orthorhombic NbTa3O10 (space group Amm2, No. 38) was studied in DFT-PBEsol (remark: without LO-TO splitting), where its highest optical phonon frequency at Γ equals 1004 cm⁻¹. YScInN3 (space group Pm) was studied in HSEsol, where its calculated band gap equals 2.19 eV. Within DFT-PBEsol, trigonal SnCuAg2 (space group P3m1, No. 156) (at a pressure of 5 GPa) (remark: doubtful) is found to have a density of states within about 0.2 eV of the Fermi energy of 0.301 states/eV per atom. Measurements on KNbO3 (P4mm) find a volume of 12.98 Å³/atom (diffraction). tetragonal perovskite potassium niobium oxide was studied in TPSS, where its volume per atom equals 13.4 Å³/atom. As measured, NaNiO2 (monoclinic Jahn-Teller distorted layered structure, C2/m) has an ordered moment of 1 μB (powder, for Ni, neutron diffraction). orthorhombic sodium nickelate (space group Cmcm, No. 63) (collinear AFM, moments changing sign from one (001) plane to the next) was studied in DFT-PBEsol, where its largest on-site spin moment equals 0.689 Bohr magnetons and its total energy relative to the FM-initialised calculation equals -2.58 meV per Ni atom. Measurements on unstrained EuSe (rock salt, Fm-3m) find a saturation moment per atom of 3.5 μB (0 K, saturation magnetisation). cubic europium(II) selenide (space group Fm-3m, No. 225) (using the EuS cell parameters) was studied in DFT-PBEsol, where its magnetic moment per atom equals 3.44 μB/atom. Within SCAN, rhombohedral AlGaIn2O6 (space group R3, No. 146) is found to have an electron band mass of 0.24 mₑ. In experiments on unstrained SnPSe3 (P21/c), the band gap is 1.73 eV (single crystal). paraelectric SnPSe3 (using the SnPS3 cell parameters) was studied in DFT-PBE, where its calculated direct band gap equals 1.366 eV. In experiments on CdTe (F-43m), the Poisson's ratio is 0.4, the longitudinal speed of sound is 3.4 km/s (zincblende, 300 K), the transverse speed of sound is 1.7 km/s (zincblende, 300 K) and the Debye temperature is 162 K. zinc-blende CdTe (space group F-43m) was studied in DFT-PBE, where its VRH Poisson's ratio equals 0.333, its polycrystalline longitudinal sound velocity equals 3.121 km s⁻¹, its aggregate shear-wave velocity VS equals 1.562 km s⁻¹ and its θD^el equals 157.4 K. Within DFT-PBEsol, trigonal Ag6TeSe5 (space group P3m1, No. 156) (uniaxial strain ∥ [0001]: +1.5%) is found to have a mean transverse normal strain of -0.474 %. hcp Li (space group P63/mmc) was studied in DFT-PBE (remark: doubtful), where its density of states within about 0.2 eV of the Fermi energy equals 0.483 states/eV per atom and its mean carrier speed at the Fermi energy equals 7.645 10⁵ m/s. hexagonal MoW2C3 (space group P-6m2, No. 187) was studied in PET-OMat-S (machine-learned potential), where its heat of formation equals -0.19 eV per atom. Within PBEsol+D3(BJ), tetragonal cadmium(II) chloride (space group P-4m2, No. 115) (remark: doubtful: it includes the strain energy of another functional's geometry) is found to have a total-energy difference E − E_R-3m of 104.8 meV per atom. InLiZnS2 (space group I-4m2) was studied in PET-OMat-S (machine-learned potential) (remark: without LO-TO splitting), where its highest optical phonon frequency at Γ equals 411 cm⁻¹. Within r2SCAN+rVV10, SnSi3O8 (space group C2) (remark: doubtful) is found to have a reciprocal of the direction-averaged inverse hole effective mass of 4.243 mₑ. monoclinic Al6PAs3Sb2 (space group Cm, No. 8) was studied in DFT-PBE (remark: doubtful), where its reciprocal of the direction-averaged inverse hole effective mass equals 0.355 mₑ. Experimentally, InNi2 (B8_2, P63/mmc) at ambient pressure has a = 4.19, c = 5.16 Å. hexagonal InNi2 (at a pressure of 12 GPa) was studied in DFT-PBE, where its unit-cell parameter a equals 4.220 Å, its cell parameter along the c axis equals 5.112 Å, its mass density equals 9.780 g/cm³, its average nearest-neighbor distance ⟨dNN⟩ equals 2.476 Å, its minimum first-shell distance around In equals 2.437 Å and its distance from indium to the furthest atom in its first coordination sphere equals 2.751 Å. Within DFT-PBE, tetragonal Al5CuMoW (space group P4/mmm, No. 123) is found to have a volume per atom of 14.8 Å³/atom. Within PET-OMat-S (machine-learned potential), rhombohedral bismuth antimonide (space group R3m, No. 160) ((11-20) plane strained biaxially by +1.5%) (remark: without LO-TO splitting) is found to have a highest optical phonon frequency at Γ of 124 cm⁻¹. monoclinic AlGaN2 (space group Cm, No. 8) ((010) plane strained biaxially by +2%) was studied in DFT-PBE, where its electron band mass equals 0.22 mₑ. orthorhombic BiCuSeCl2 (space group Cmcm, No. 63) ((001) plane strained biaxially by +0.8%) was studied in rev-vdW-DF2, where its volume per atom equals 23.2 Å³/atom. Within DFT-PBEsol, Al3P2Sb (space group P3m1) is found to have a volume per atom of 23.2 Å³/atom. tetragonal Fe2CrHf (space group P4/mmm, No. 123) (uniaxial strain ∥ [001]: -3.6%) was studied in DFT-PBEsol, where its wavenumber of the lowest-lying optical phonon at the Brillouin zone centre (negative if imaginary) equals 110.2 cm⁻¹. Within DFT-PBEsol, Cu2MnPbS4 (space group I-42m) is found to have a volume per atom of 20.0 Å³/atom. Zr5CoSb3 (space group P63/mcm) was studied in DFT-PBE, where its volume per atom equals 20.8 Å³/atom. rhombohedral PbAs2S2Te2 (space group R3m, No. 160) was studied in DFT (LDA), where its volume per atom equals 24.0 Å³/atom. Within DFT-PBE, tetragonal Cu2MnBa (space group P4/mmm, No. 123) (remark: doubtful: it includes the strain energy of another functional's geometry) is found to have a heat of formation of 0.32 eV per atom. Within DFT (r2SCAN), cubic CrHf3N4 (space group Pm-3m, No. 221) (using the Hf3TiN4 cell parameters) is found to have an elastic stiffness coefficient c44 of 152.8 GPa, a largest on-site spin moment of 3.354 Bohr magnetons, a VRH Poisson's ratio of 0.231, a polycrystalline longitudinal sound velocity of 6.537 km s⁻¹, an aggregate shear-wave velocity VS of 3.868 km s⁻¹ and a θD^el of 572.1 K. In experiments on MoN (hexagonal, ordered, P63mc) at ambient pressure, the band gap is 0 eV (a metal, no gap). NiAs-type molybdenum mononitride (at a pressure of 5 GPa) was studied in DFT-PBE, where its calculated band gap equals 0.00 eV. Within PET-MAD-S 1.6 (machine-learned potential), Sn4Ge3Si5 (space group Cm) (at 6 GPa) is found to have a volume per atom of 24.7 Å³/atom. Within RPBE, tetragonal Zr2Cu (space group I4/mmm, No. 139) is found to have a density of states within about 0.2 eV of the Fermi energy of 0.618 states/eV per atom and a mean carrier speed at the Fermi energy of 3.915 10⁵ m/s. Within revPBE, rutile niobium dioxide (at a pressure of 4 GPa) is found to have a density of states within about 0.2 eV of the Fermi energy of 0.514 states/eV per atom.